Calculated properties

Q: What does GGA-PBEsol give for Al3In3N4P2 (Cm) (using the Ga3Al3N4P2 cell parameters)?
A: The electronic density of states near the Fermi level (within about 0.4 eV) is 0.066 states/eV per atom.

Q: What does SevenNet-l3i5 (machine-learned potential) give for Th2Ag intermetallic (I4/mcm)?
A: The C11 is 86.52 GPa, the C12 is 75.26 GPa, the C13 is 61.65 GPa, the C33 is 108.8 GPa and the C44 is 13.48 GPa.

Task: estimate the GGA-PBEsol result for GdFe4Al8 intermetallic (I4/mmm).
Answer: magnetization M 0.94 μ_B/atom

Task: estimate the r²SCAN result for LiAlO2 (P41212) (+1.6% biaxial strain in the (001) plane).
Answer: hole effective mass mh* harmonically averaged over directions 2.616 m_e

Q: What does GGA-PBE give for Sr2TiRuO6 (I4/m) (+2.4% biaxial strain in the (001) plane)?
A: The out-of-plane strain normal to (001) is -1.551 %.

Q: What does r²SCAN give for tungsten ruthenium oxide (WRuO4) (Cmmm) (+2% equibiaxial strain in (010))?
A: The electronic density of states near the Fermi level (within about 0.2 eV) is 0.442 states/eV per atom, the E(ε) − E(0) is 17.01 meV/atom and the direction-averaged in-plane stress σip (positive for tension) is 12.42 GPa.

Q: What does PET-MAD-S 1.6 (machine-learned potential) give for Mg2NF (P-3m1)?
A: The ΔHf is -1.77 eV per atom.

Task: estimate the bond-order (force field) result for Cd2SeTe (P3m1) (+0.8% equibiaxial strain in (0001)).
Answer: E(ε) − E(0) 1.087 meV/atom and direction-averaged in-plane stress σip (positive for tension) 0.684 GPa

Q: What does GGA-PBEsol give for AsGaInSb (P3m1)?
A: The mass density is 5.562 g/cm³, the mean nearest-neighbour (NN) spacing is 2.594 Å, the cell length a is 4.298 Å, the lattice constant c is 14.23 Å and the average distance from the As site to its 4 nearest neighbors is 2.595 Å.

Q: What does rev-vdW-DF2 give for CoPt2NiSi4 (Pm) (at 6 GPa)?
A: The electronic density of states near the Fermi level (within about 0.2 eV) is 0.286 states/eV per atom.

Task: estimate the AM05 result for LaCuOSe (P4/nmm).
Answer: me* 0.62 m_e

Task: estimate the PET-OMat-S+D3(BJ) (machine-learned potential) result for SeTeZn2 (P3m1).
Answer: frequency of the lowest Γ-point optical mode (negative values denote imaginary frequencies) 23.60 cm^-1

In the lab, MgO6Sr2W (I4/m) shows an optical gap of 3.6 eV (at room temperature, from the onset of optical absorption).
Q: What does PBE0@PBE give for tetragonal MgO6Sr2W?
A: The calculated minimum vertical band gap is 5.620 eV.

Task: estimate the PBE+D3(BJ) result for AlB2N2P (Cm) (+1% equibiaxial strain in (001)).
Answer: cell volume per atom 11.4 Å³ per atom

Q: What does LAK give for TiFe3 (P4/mmm) (remark: doubtful)?
A: The electronic density of states near the Fermi level (within about 0.2 eV) is 0.530 states/eV per atom, the avg. Fermi velocity vF is 3.870 10⁵ m/s, the spin polarisation of the electronic states near the Fermi level is -45.18 % and the largest on-site spin moment is 2.737 μ_B.

In experiments on unstrained O3W (P21/c), the smallest direct gap is 3.5 eV (direct optical gap, photoelectrochemical).
Q: What does PBE0@PBE give for ReO3-type O3W (uniaxially strained by +1.6% along [001])?
A: The calculated minimum vertical band gap is 3.758 eV.

Q: What does HSE06@PBE give for Al2Ge4O11 (P-1) (uniaxially strained by +1% along [010])?
A: The calculated minimum vertical band gap is 4.209 eV.

Task: estimate the GGA-PBEsol result for N2SiZn (P3m1) (uniaxially strained by +1% along [0001]).
Answer: calculated electronic band gap 0.69 eV

Experimentally, GaN (F-43m) has a density of 6.095 g/cm³ (zincblende) and a = 4.52 Å (3C, 298 K).
Q: What does GGA-PBEsol give for zinc-blende GaN?
A: The mass density is 6.117 g/cm³, the mean nearest-neighbour (NN) spacing is 1.947 Å, the cell length a is 4.497 Å and the average distance from the Ga site to its 4 nearest neighbors is 1.947 Å.

In the lab, NiSi (Pnma) shows a highest zone-centre phonon of 398 cm⁻¹ (film, Raman scattering at room temperature).
Q: What does CHGNet 0.3.0 (machine-learned potential) give for MnP-type NiSi (Pnma) (+2.4% [001] uniaxial strain, lateral dimensions fixed) (remark: doubtful: it relaxed to a cell whose proportions differ from the given one's by over 8%; without LO-TO splitting)?
A: The highest-frequency Γ mode without LO–TO splitting is 276 cm^-1.

Task: estimate the PET-OMat-S (machine-learned potential) result for Pb2GeSi5 (Cmm2) (+1.6% uniaxial strain along [001]).
Answer: cell volume per atom 25.6 Å³ per atom

Task: estimate the PBE+D3(BJ) result for NbPt2S2Te4 (P3m1) (+2% equibiaxial strain in (0001)).
Answer: electronic density of states near the Fermi level (within about 0.2 eV) 0.608 states/eV per atom, E(ε) − E(0) 6.491 meV/atom and direction-averaged in-plane stress σip (positive for tension) 2.338 GPa

Task: estimate the GGA-PBE result for lithium copper chloride (LiCuCl2) (R-3m) (at p = 3 GPa).
Answer: hole effective mass mh* harmonically averaged over directions 1.758 m_e

Q: What does GGA-PBEsol give for Ga4N3Sb (P-43m)?
A: The mass density is 6.137 g/cm³, the mean nearest-neighbour (NN) spacing is 2.102 Å, the cell length a is 4.929 Å and the average distance from the Sb site to its 4 nearest neighbors is 2.422 Å.